First-principles data

Compound; Space group; Case; measured; Method; Result
Ra3SnSi3Se; No. 8; -; -; r²SCAN+rVV10; bulk modulus B0 34 GPa
BeWN2; No. 186; -; -; DFT-r2SCAN; theoretical min. direct gap 1.47 eV
SrZnO2; No. 122; -; SrZnO2 (Pnma): band gap = 3.95 eV (nanostructure, optical absorption edge); DFT-HSE06; "theoretical min. direct gap 3.59 eV; ρ 5.30 g cm⁻³; formation energy with respect to competing phases 88 meV atom⁻¹"
MnNi6Ge6 (10-11); No. 191; slab: large; -; RPBE; "RPBE adsorption energy of H -0.29 eV; RPBE adsorption energy of CH3 0.84 eV; difference in adsorption energy (H minus CH3) calculated with the RPBE functional -1.12 eV"
1T-VSe2 (001); -; -; VSe2 (P-3m1): work function = 5 eV (film, 1 layer, 300 K, synchrotron photoemission); r²SCAN+rVV10; work function Φ 5.42 eV
AgBeAlTe3; No. 9; -; -; r²SCAN+rVV10; formation energy from the elements -0.39 eV/atom
MnCoPt2; No. 10; -; -; DFT-r2SCAN; "maximum local magnetic moment 3.94 Bohr magnetons; magnetisation μ0M 0.00 T; unsigned degree of spin polarisation at EF 0.00 %; energy change from FM to the most stable non-FM ordering -79 meV per magnetic atom"
BiZnAsO6; P-31c; -; -; DFT-r2SCAN; net magnetic moment μ 0.00 μ_B/atom